{"compound": "PtSi2P2", "space_group": "P21", "method": "r²SCAN+rVV10", "ρ [g cm⁻³]": 6.25, "E_coh [eV atom⁻¹]": 5.04, "D(EF) [per eV per atom]": 0.038}
{"compound": "Bi2CdTe4", "space_group": "R-3m", "method": "r²SCAN+rVV10", "remark": "without LO-TO splitting", "highest optical phonon frequency at Γ [cm-1]": 146}
{"compound": "LaPaO4", "space_group": "I41/amd", "method": "DFT (r2SCAN)", "ε∞": 5.17, "lowest zone-center optical phonon frequency [cm-1]": 73, "wavenumber of the highest vibrational mode at the Brillouin zone center with TO–LO splitting [cm-1]": 624, "mean polar phonon frequency [cm-1]": 221}
{"compound": "Sr5Ag2O8", "space_group": "I4/mmm", "method": "r²SCAN, of the electrons alone, at long wavelengths", "index of refraction": 2.130, "birefringence Δn": 0.316}
{"compound": "zinc molybdate", "space_group": "P2/c", "method": "DD-r²SCANH with spin-orbit coupling", "calculated band gap Eg [eV]": 3.97, "expt.": "band gap = 3.22 eV (wolframite)"}
{"compound": "Rb2AgPdCl5", "space_group": "Cmmm", "method": "hybrid DFT (HSE06)", "calculated band gap Eg [eV]": 2.48}
{"compound": "EuCN2", "space_group": "Pnma", "method": "DFT (PBEsol)", "ΔE(f → empty bands) in the Hubbard-I limit [eV]": 2.2}
{"compound": "ThBeAlH", "space_group": "P3m1", "method": "DFT (r2SCAN)", "ρ [g cm⁻³]": 7.05, "E_coh [eV atom⁻¹]": 4.31, "D(EF) [per eV per atom]": 0.022}
{"compound": "M'-LuTaO4", "space_group": "P2/c", "method": "hybrid DFT (HSE06)", "calculated Eg^dir [eV]": 6.07}
{"compound": "TlNdSe2", "space_group": "R-3m", "method": "r²SCAN+rVV10", "volume [Å³ per atom]": 30.4}
{"compound": "potassium lanthanum sulfide", "space_group": "R-3m", "method": "DFT (r2SCAN)", "ε∞": 4.35, "lowest zone-center optical phonon frequency [cm-1]": 95, "wavenumber of the highest vibrational mode at the Brillouin zone center with TO–LO splitting [cm-1]": 290, "lowest polar phonon frequency [cm-1]": 150, "zero-frequency birefringence": 1.04}
{"compound": "sodium hexafluoroarsenate", "space_group": "Cm", "method": "DFT (r2SCAN)", "magnetic moment per atom [μB per atom]": 0.00}
{"compound": "ferroelectric lithium tantalate", "method": "DFT (r2SCAN)", "heat of formation [eV atom⁻¹]": -2.95, "expt.": "formation enthalpy = -1416 kJ/mol (rhombohedral, powder, 298 K, oxide melt solution calorimetry with thermochemical cycle)"}
{"compound": "silver tantalate", "space_group": "F-43m", "method": "DFT (r2SCAN)", "remark": "without LO-TO splitting", "highest optical phonon frequency at Γ [cm-1]": 905}
{"compound": "MgAgAlSb2", "space_group": "P-4m2", "method": "DFT (r2SCAN)", "volume [Å³ per atom]": 26.1}
{"compound": "2H-MoS2", "space_group": "P63/mmc", "method": "r²SCAN+rVV10", "volume [Å³ per atom]": 18.1, "expt.": "volume = 17.86 Å³/atom (diffraction)"}
{"compound": "MgOsGa2", "space_group": "P42/mnm", "method": "DFT (PBE)", "transport spin polarisation Pt (negative for minority spin) [%]": 0.0}
{"compound": "Ga4GeSiS4", "space_group": "R3m", "method": "r²SCAN+D4", "electron density-of-states effective mass [m_0]": 0.71, "smallest splitting between the lowest and next conduction bands near the conduction band minimum [eV]": 0.18, "smallest principal value of the conduction-band effective mass tensor [m_0]": 0.38, "heaviest principal electron mass [m_0]": 1.22, "splitting between the lowest and next conduction bands at the conduction band minimum [eV]": 0.48, "DOS effective mass md* for holes [m_0]": 1.15}
{"compound": "NbP3O10", "space_group": "P21", "method": "DFT (r2SCAN)", "heat of formation [eV atom⁻¹]": -2.39}
{"compound": "MgIrSn4", "space_group": "P4/nbm", "method": "DFT (r2SCAN)", "heat of formation [eV atom⁻¹]": -0.15}
{"compound": "CsRh2As2", "space_group": "I4/mmm", "method": "r²SCAN+rVV10", "ρ [g cm⁻³]": 6.92, "decomposition energy ΔEd (compound minus competing phases) [meV per atom]": -138, "E_coh [eV atom⁻¹]": 4.43, "D(EF) [per eV per atom]": 0.28}
{"compound": "Cs2ZnGeCl6", "space_group": "R3m", "method": "r²SCAN+rVV10", "volume [Å³ per atom]": 33.3}
{"compound": "GeSbSe2Br", "space_group": "R3m", "method": "hybrid DFT (HSE06)", "calculated Eg^dir [eV]": 0.82, "calculated Eg^SOC [eV]": 0.53}
{"compound": "Lu5Y2Pd4Ag2", "space_group": "I4/mmm", "method": "DFT (r2SCAN)", "heat of formation [eV atom⁻¹]": -0.66}